First-principles data

When RhSn2 (I4/mcm, No. 140) is calculated with PET-OMat-S (machine-learned potential), the cell volume per atom is 20.2 Å³/atom. Experimentally, it has a volume of 19.25 Å³/atom (diffraction).
When MnGaGe (P4/nmm) (-2.4% uniaxial strain along [100]) is calculated with r²SCAN (remark: without LO-TO splitting), the highest optical phonon frequency at Γ is 265 1/cm.
When ordered RbBa0.5Sr0.5Sb (P-4m2, No. 115) is calculated with SevenNet-l3i5 (machine-learned potential), the frequency of the lowest Γ-point optical mode (negative values denote imaginary frequencies) is 31.20 1/cm.
When InGaAl3P5 (Imm2) (+0.5% biaxial strain in the (001) plane) is calculated with GGA-PBEsol, the cell volume per atom is 21.4 Å³/atom.
When ordered Al0.5Ga0.5N (R3m, No. 160) is calculated with GGA-PBEsol, the ρ is 4.737 g/cm^3, the mean distance to the closest neighbouring atom is 1.910 Å, the unit-cell edge length a is 3.139 Å, the lattice parameter c is 30.75 Å and the average Al-site bond length (4 nearest neighbors) is 1.907 Å.
We ran r²SCAN on ScPd2Cu (P4/mmm, No. 123) and found that its Debye temperature from elastic constants is 349.6 K.
We ran LDA (VWN) on TaZrSi4 (Cm) and found that its DOS within ~0.2 eV of EF is 0.473 states/eV per atom.
We ran GGA-PBEsol on Fe2As2O7 (C2/m) (remark: without LO-TO splitting) and found that its highest optical phonon frequency at Γ is 849 1/cm.